hexagonal LaNi₂Ga (P6₃/mmc) by r2SCAN meta-GGA (remark: without LO-TO splitting) → highest optical phonon frequency at Γ 243 1/cm
trigonal B₅AlP₅As (P3m1) by SCAN (remark: doubtful: the gap is so narrow that the bands may be crossed or inverted) → calculated band gap 0.10 eV
La3In3ZrTe8 (R-3m) by r2SCAN meta-GGA → isotropic shear modulus μ (Hill approximation) 17.51 GPa, Hill-averaged Young's modulus 42.32 GPa, second-order elastic constant C11 50.73 GPa, second-order elastic constant C12 12.20 GPa, second-order elastic constant C13 14.04 GPa, second-order elastic constant C33 37.61 GPa
CBr2Se4 (Pna21), at 1.5 GPa by rVV10 → cell volume per atom 25.1 Å³ per atom [experimental value: CBr2Se4 (Pna21) at ambient pressure: volume 26.82 Å³/atom (diffraction)]
triclinic NaSeO₄ (P-1) by GGA-PBEsol → electron effective mass m* 0.96 m0
rhombohedral AuAg (R-3m) by PBEsol+SOC → density of states N(E) averaged over approximately EF ± 0.2 eV 0.278 states/eV per atom, mean Fermi velocity ⟨vF⟩ 13.01 10⁵ m/s
monoclinic Nb₂Mo₅W₅ (P2/c) by r2SCAN meta-GGA → cell volume per atom 16.1 Å³ per atom
hexagonal UZnGa (P6₃/mmc) by GGA-PBEsol (remark: without LO-TO splitting) → highest optical phonon frequency at Γ 192 1/cm
orthorhombic Ti₂P (Pnma) by GGA-PBEsol → formation enthalpy -1.17 eV per atom
hexagonal HfIrSn (P-62m) by HSE06 hybrid DFT (remark: doubtful: it includes the strain energy of another functional's geometry) → formation enthalpy -0.87 eV per atom
monoclinic HAlTeO₅ (C2/c) by r2SCAN meta-GGA → cell volume per atom 11.5 Å³ per atom
monoclinic Pb₂Sn₂AsSb₃ (C2/m) by GGA-PBEsol → density of states N(E) averaged over approximately EF ± 0.2 eV 0.579 states/eV per atom